Simulation summary

Task: estimate the optB88-vdW result for rock-salt scandium(III) nitride in Fm-3m, #225 (remark: doubtful: it includes the strain energy of another functional's geometry).
Answer: formation energy -2.21 eV per atom
When it is measured, the formation enthalpy is -68 kcal/mol (298 K).

Q: What does r2SCAN+D3(BJ)-ATM give for ordered Al0.2In0.6Ga0.2P in Pm, #6 (remark: doubtful: it includes the strain energy of another functional's geometry)?
A: The formation energy is -0.44 eV per atom.

Q: What does PBE+D3(BJ) give for a two-dimensional structure of 3R-tungsten(IV) sulfide (1-layer)?
A: The formation energy is -0.85 eV per atom.

Task: estimate the DFT-PBEsol result for Al2SiO5 in Pnnm.
Answer: formation energy -3.05 eV per atom
In the lab, it shows a formation enthalpy of -2591.9 kJ/mol (andalusite, 298 K, adjusted within uncertainties for consistency among polymorphs, calorimetry and phase equilibria).

Task: estimate the DFT (LDA) result for WN in P63mc (remark: doubtful: it includes the strain energy of another functional's geometry).
Answer: formation energy -0.40 eV per atom
Experiment gives WN (phase not stated) a formation enthalpy of -24 kJ/mol.

Q: What does DFT-PBE give for ordered CuTe0.5Se0.5 in P-6m2, #187?
A: The formation energy is 0.00 eV per atom.

Task: estimate the DFT (LDA) result for FeNi4 in Immm, #71.
Answer: formation energy -0.03 eV per atom

Task: estimate the DFT-PBEsol result for Ga2AlInAsSb3 in Cm.
Answer: formation energy -0.13 eV per atom

Q: What does DFT-PBEsol give for HfTiO4 in P2/c?
A: The formation energy is -3.39 eV per atom.
Measurements on HfTiO4 (orthorhombic alpha-PbO2 type, disordered, Pbcn) find a formation enthalpy of -2034 kJ/mol (powder, 298 K, oxide-melt solution calorimetry with tabulated oxide enthalpies).

Task: estimate the DFT-PBEsol result for ordered In0.5GaAl0.5O3 in R3, #146.
Answer: formation energy -2.15 eV per atom

Task: estimate the r2SCAN+D4 result for NaH3SeO5 in Cc, #9.
Answer: formation energy -1.14 eV per atom

Task: estimate the PW91 result for Sn2Si3CGe4 in Cm (remark: doubtful: it includes the strain energy of another functional's geometry).
Answer: formation energy 0.26 eV per atom

Task: estimate the DFT-PBEsol result for copper monoxide in P4_2/mmc, #131 (remark: doubtful).
Answer: formation energy -0.65 eV per atom
When CuO (C2/c) is measured, the formation enthalpy is -157 kJ/mol (298 K).

Task: estimate the DFT-PBEsol result for ordered Ta0.5Nb0.5P in Imm2, #44 (remark: doubtful: it includes the strain energy of another functional's geometry).
Answer: formation energy -1.07 eV per atom

Task: estimate the DFT (LDA) result for a two-dimensional structure of titanium trisulphide in P2_1/m, #11 (1-layer) (remark: doubtful: it includes the strain energy of another functional's geometry).
Answer: formation energy -1.17 eV per atom

Q: What does DFT-PBE give for KCrF3 in C2/m?
A: The formation energy is -2.48 eV per atom.

Task: estimate the rev-vdW-DF2 result for GeSb2Se4 in R3m.
Answer: formation energy -0.25 eV per atom

Task: estimate the SevenNet-l3i5+D3(BJ) (machine-learned potential) result for CuAlNCl in P3m1, #156.
Answer: formation energy -0.81 eV per atom

Q: What does PET-OMAD-S (machine-learned potential) give for hexagonal gallium monotelluride (remark: doubtful: it includes the strain energy of another functional's geometry)?
A: The formation energy is -0.31 eV per atom.
In the lab, GaTe (C2/m) shows a formation enthalpy of -78 kJ/mol (298 K, calorimetry).

Q: What does MACE-MPA-0 (machine-learned potential) give for HfRe2 in P6_3/mmc, #194?
A: The formation energy is -0.40 eV per atom.

Q: What does DFT-r2SCAN give for ordered Sn0.5Ge0.25Si0.25O2 in C2/m, #12 (remark: doubtful: it includes the strain energy of another functional's geometry)?
A: The formation energy is -2.04 eV per atom.

Task: estimate the DFT-PBEsol result for Al2NP in P3m1, #156.
Answer: formation energy -0.70 eV per atom

Task: estimate the PBE+D3(BJ) result for a two-dimensional structure of MoSeTe in P2_1/m, #11 (1-layer).
Answer: formation energy -0.33 eV per atom

Q: What does PET-OMat-S (machine-learned potential) give for KB3H3 in Fm-3m, #225?
A: The formation energy is -0.32 eV per atom.

Q: What does MACE-MPA-0 (machine-learned potential) give for a two-dimensional structure of diantimony triselenide?
A: The formation energy is -0.25 eV per atom.

Task: estimate the PBE+D3(BJ) result for a sheet of NbMoS4 in C2/m (1 layer).
Answer: formation energy -0.97 eV per atom

Task: estimate the DFT-PBEsol result for PtNiSi2 in Pmc21 (remark: doubtful: it includes the strain energy of another functional's geometry).
Answer: formation energy -0.62 eV per atom

Q: What does DFT-PBEsol give for TiTaCo8Cu2 in R3m, #160?
A: The formation energy is -0.10 eV per atom.

Q: What does r2SCAN+SOC give for TaWS4 in Pmma, #51 (remark: doubtful: it includes the strain energy of another functional's geometry)?
A: The formation energy is -1.04 eV per atom.

Task: estimate the DFT-r2SCAN result for ordered RuGe0.25Si0.75 in R3, #146 (remark: doubtful: it includes the strain energy of another functional's geometry).
Answer: formation energy -0.54 eV per atom

Task: estimate the PET-OMat-S (machine-learned potential) result for magnesium silicon nitride in R-3m, #166.
Answer: formation energy -0.95 eV per atom

Q: What does DFT (LDA) give for TaNb2Si6 in C222, #21 (remark: doubtful: it includes the strain energy of another functional's geometry)?
A: The formation energy is -0.62 eV per atom.